DFT results

AgCuF6 [R-3] (under biaxial strain of +1.2% in the (11-20) plane) was studied in r²SCAN (remark: without LO-TO splitting), where its maximum zone-center phonon frequency (no LO-TO splitting) equals 511 cm-1.
BeZnSnPbP4 [I-4] was studied in GGA-PBEsol, where its heat of formation equals -0.1 eV/atom.
CuSeO3 [P-1] was studied in HSE06+D3(BJ) (remark: not the ground state), where its highest spin moment of any atom equals 0.751 μ_B. Experiment gives CuSeO3 (monoclinic, P21/c) an ordered moment of 0.46 μB (for Cu, 1.5 K, neutron diffraction).
Within LDA, Ti5Ir [P4/mmm] is found to have a DOS near EF (about ±0.2 eV) of 1.290 states/eV per atom.
Within PET-OMAD-S (machine-learned potential), ZrAgGa2 [P4/mmm] (+3% biaxial strain in the (001) plane) is found to have a V/N of 17 Å³/atom.
In4P2BiSb [P-4m2] was studied in PET-OMAD-S (machine-learned potential), where its heat of formation equals -0.1 eV/atom.
Within r²SCAN, IrNi2Cu [P4/mmm] is found to have a DOS near EF (about ±0.4 eV) of 1.169 states/eV per atom and a Γ-point frequency of the computational cell's topmost phonon branch of 273.1 cm-1.
HgGaBr4 [P-1] (under 3 GPa pressure) was studied in rVV10, where its computed band gap equals 2.0 eV.
FrKBr2 [R-3m] was studied in PET-MAD-S 1.6 (machine-learned potential), where its V/N equals 44 Å³/atom.
Cs2SbF5 [Cmcm] was studied in GGA-PBEsol, where its heat of formation equals -2.6 eV/atom.
Within PET-MAD-S 1.6 (machine-learned potential), Sr6SnS8 [Fm-3m] is found to have a shear modulus (VRH average) of 30.90 GPa, a Hill-averaged Young's modulus of 76.40 GPa, an elastic constant C11 of 103.6 GPa, an elastic constant C12 of 20.59 GPa, an elastic constant C44 of 25.32 GPa and a VRH Poisson's ratio of 0.236.
Within r2SCAN+SOC, LaScPt2 [Amm2] is found to have a DOS near EF (about ±0.2 eV) of 0.621 states/eV per atom and a ⟨vF⟩ of 3.962 10⁵ m/s.
Within HSE06+D3, SiH3Cl [Cmc21] (under 4 GPa pressure) is found to have a computed band gap of 6.4 eV.
Hf2Zr2As [P-3m1] was studied in BLYP, where its minimum optical phonon frequency ω_min at the Γ point (imaginary modes negative) equals 59.30 cm-1.
Within r²SCAN, MgZrCuZn [F-43m] is found to have a V/N of 17 Å³/atom.
Mg2Ni3As [R-3m] was studied in SevenNet-0 (machine-learned potential), where its elastic constant C44 equals 39.08 GPa, its VRH Poisson's ratio equals 0.333, its longitudinal wave speed cL in a polycrystal equals 5.331 km s⁻¹, its aggregate shear-wave velocity VS equals 2.669 km s⁻¹ and its elastic Debye temperature θD equals 371.5 K.
ordered Ba0.5Sr1.5MgSb1.5As0.5 [Cm] was studied in r²SCAN, where its V/N equals 34 Å³/atom.
PbCd4SeTe4 [I4/mmm] was studied in HSE, where its computed band gap equals 0.0 eV.
Within rMS-RPBEl, beta-MgAgSb [P4/nmm] is found to have a DOS near EF (about ±0.2 eV) of 0.131 states/eV per atom.
Within HSE, Ge9C [R3m] (+0.8% [0001] uniaxial strain) is found to have a DOS near EF (about ±0.2 eV) of 0.052 states/eV per atom, an E_strain of 0.736 meV per atom and a longitudinal stress in uniaxial tension (+) or compression (−) of 1.412 GPa.
Within GGA-PBEsol, Co4MnFe3 [Im-3m] is found to have a DOS near EF (about ±0.4 eV) of 0.664 states/eV per atom, an electron spin polarization in an energy window around EF of -31.38 %, a shear modulus (VRH average) of 114.3 GPa, a Hill-averaged Young's modulus of 291.6 GPa, a Γ-point frequency of the computational cell's topmost phonon branch of 324.9 cm-1 and a highest spin moment of any atom of 2.950 μ_B.
Within LDA, Li2CdI4 [Cmmm] (remark: doubtful) is found to have a hole conductivity effective mass (directional harmonic mean) of 0.953 mₑ.
Within TM, AuSnSb2 [Cmmm] is found to have a V/N of 25 Å³/atom.
K2MgPbTe4 [I-42m] was studied in PET-OMAD-S (machine-learned potential), where its heat of formation equals -0.7 eV/atom.
Ba2MgInZn2Ga4 [C222] (under biaxial strain of -1% in the (001) plane) was studied in r²SCAN (remark: doubtful), where its DOS near EF (about ±0.2 eV) equals 0.401 states/eV per atom.
Within GGA-PBEsol, CsLiZnTe2 [I-4m2] is found to have a V/N of 30 Å³/atom.
Cd3Hg3S2Se4 [P3m1] was studied in Stillinger-Weber (force field), where its bulk modulus B0 equals 56 GPa.
FeRu3 [C2/m] was studied in MACE-MPA-0 (machine-learned potential) (remark: not the ground state; without LO-TO splitting), where its maximum zone-center phonon frequency (no LO-TO splitting) equals 172 cm-1.
Within HSE, HfHgSe2 [P3m1] is found to have a computed band gap of 0.8 eV.
ordered Cs0.5K0.5AgO2 [C2] was studied in MACE-MPA-0 (machine-learned potential), where its V/N equals 24 Å³/atom.
MgHg2Zn3Te6 [P3m1] was studied in DD-RSH-CAM, where its computed band gap equals 1.4 eV.
Within r2SCAN+rVV10, WRu2Si [P4/mmm] is found to have a DOS near EF (about ±0.2 eV) of 0.515 states/eV per atom and a ⟨vF⟩ of 5.640 10⁵ m/s.